Calculated properties

| Formula | Space group | Method | Volume [Å³/atom] | experimental value |
|---|---|---|---|---|
| AlSiCN | P3m1 | r2SCAN | 10.4 | - |
| NdSb2 | Cmce | r2SCAN+rVV10 | 29.3 | - |
| FeAl | P4/mmm | r2SCAN | 12.8 | FeAl (Pm-3m): volume = 12.32 Å³/atom (diffraction) |
| SnO | R-3 | r2SCAN | 21.7 | SnO (P4/nmm): volume = 18.13 Å³/atom (296 K, diffraction) |